| compound | space group | case | method | remark | highest Γ-point phonon frequency [cm⁻¹] | expt. |
|---|---|---|---|---|---|---|
| Au3Cu3Sn5Sb | P3m1, no. 156 | - | MACE-MPA-0 (machine-learned potential) | without LO-TO splitting | 201 | - |
| YSc2N3 | Immm, no. 71 | - | DFT (r2SCAN) | without LO-TO splitting | 556 | - |
| Pb2HfTiO6 | P4mm, no. 99 | (100) plane strained biaxially by +1.5%, remaining dimensions unchanged | DFT (PBE) | without LO-TO splitting | 726 | - |
| cubic SrF2 | - | - | DFT (LDA) | without LO-TO splitting | 303 | highest zone-centre phonon = 383 cm⁻¹ (fluorite, 300 K) |
| HfHg2 | Fd-3m, no. 227 | - | DFT (r2SCAN) | without LO-TO splitting | 214 | - |
| MgCdZnTe3 | P3m1, no. 156 | - | DFT (PBEsol) | without LO-TO splitting | 266 | - |
| ordered Si0.5Ge0.5 | Pmma, no. 51 | +3.6% strain applied along the [001] axis | DFT (PBE) | without LO-TO splitting | 454 | Si0.5Ge0.5 (diamond-type random alloy, Fd-3m): highest zone-centre phonon = 490 cm⁻¹ (film, 300 K, Raman scattering) |
| 2H-CuInO2 | P6_3/mmc, no. 194 | +3.6% biaxial strain parallel to (0001) | r2SCAN+D3(BJ) | without LO-TO splitting | 724 | unstrained CuInO2 (3-layer polytype, R-3m): highest zone-centre phonon = 678 cm⁻¹ (powder, Raman) |
| HfWVC3 | P-3m1 | at 15 GPa | MACE-MPA-0 (machine-learned potential) | without LO-TO splitting | 687 | - |
| Al2ScTaO7 | Cmmm | - | MACE-MPA-0 (machine-learned potential) | without LO-TO splitting | 934 | - |
| KTlCl2 | P-3m1 | - | DFT (r2SCAN) | without LO-TO splitting | 160 | - |
| GaSe | - | atomically thin sheet | DFT (PBE) | without LO-TO splitting | 294 | - |
| NaAgO | F-43m, no. 216 | -1% biaxial strain parallel to (001) | DFT (PBEsol) | without LO-TO splitting | 255 | - |
| ScVMo2 | P2/m | - | DFT (r2SCAN) | without LO-TO splitting | 297 | - |
| Ag2CdIn | Pmm2, no. 25 | - | DFT (PBE) | without LO-TO splitting | 148 | - |
| IrSi | Pm-3m, no. 221 | - | PET-OMat-S (machine-learned potential) | without LO-TO splitting | 158 | - |
| Y2SiWO8 | I-4, no. 82 | - | MACE-MPA-0 (machine-learned potential) | without LO-TO splitting | 874 | - |
| GeSSe | P3m1, no. 156 | - | PBE+D3(BJ) | without LO-TO splitting | 348 | - |
| YBa2NbO6 | P4/mmm, no. 123 | - | MACE-MPA-0 (machine-learned potential) | without LO-TO splitting | 752 | YBa2NbO6 (Fm-3m): highest zone-centre phonon = 806 cm⁻¹ (powder, Raman) |
| RhNi2Al3 | P-3m1, no. 164 | - | SevenNet-l3i5 (machine-learned potential) | without LO-TO splitting | 316 | - |
| akimotoite (MgSiO3) | R-3, no. 148 | uniaxially strained by +2% along [0001], zero transverse strain | DFT (PBEsol) | without LO-TO splitting | 755 | unstrained MgSiO3 (R-3): highest zone-centre phonon = 802 cm⁻¹ (powder, 293 K, Raman spectroscopy) |
| BiGa3N4 | Pm | - | GFN1-xTB (tight binding) | without LO-TO splitting | 533 | - |
| Al4PAs2Sb | Pmm2, no. 25 | with the lattice vectors of Ga4PAs2Sb | DFT (PBEsol) | without LO-TO splitting | 421 | - |
| CaCdCl4 | - | sheet, -3% uniaxial strain in its plane, at right angles to a shortest lattice vector | PET-OMat-S (machine-learned potential) | without LO-TO splitting | 264 | - |
| WTi3Si2Ta2 | Pm, no. 6 | - | MACE-MPA-0 (machine-learned potential) | without LO-TO splitting | 326 | - |
| Al2SnO5 | Cmcm, no. 63 | - | rigid-ion Morse (force field) | without LO-TO splitting | 930 | - |
| BaGe2O5 | P-1, no. 2 | - | SevenNet-0 (machine-learned potential) | without LO-TO splitting | 734 | - |
| wurtzite InP | P6_3mc, no. 186 | -1.6% strain applied along the [1-100] axis | GFN1-xTB (tight binding) | without LO-TO splitting | 340 | InP (F-43m): highest zone-centre phonon = 304 cm⁻¹ (at room temperature, by Raman scattering, on a single crystal) |
| HfZrCN | P4/mmm, no. 123 | - | PET-OMat-S (machine-learned potential) | without LO-TO splitting | 540 | - |
| HfO2 | P4_2/nmc, no. 137 | - | DFT (LDA) | without LO-TO splitting | 686 | HfO2 (P21/c): highest zone-centre phonon = 773 cm⁻¹ (Raman scattering) |
| Sr2HfTiO6 | I4/m | - | DFT (PBE) | without LO-TO splitting | 796 | - |
| TiPtSi | Pnma, no. 62 | +1% biaxial strain parallel to (010) | PET-MAD-S 1.6 (machine-learned potential) | without LO-TO splitting | 419 | - |